DFT results

1. SbF3 (Ama2): HSE06+D3(BJ) computed Eg 5.70 eV; vs observed: optical gap 4.3 eV (UV-vis-NIR absorption edge)